Hf2TiCr3C2 in P3m1 by PET-OMat-S (machine-learned potential) => elastic constant C44 11.45 GPa, Poisson's ratio (Hill average) 0.444, longitudinal speed of sound in a polycrystal 4.350 km/s, transverse speed of sound in a polycrystal 1.377 km/s, elastic Debye temperature 196.4 K
Se₂Ta in Fmm2, orthorhombic, -2% (010) biaxial strain by optB88-vdW => volume 22.4 Å³ per atom [observed: unstrained Se2Ta (P63/mmc): volume = 21.75 Å³/atom (diffraction)]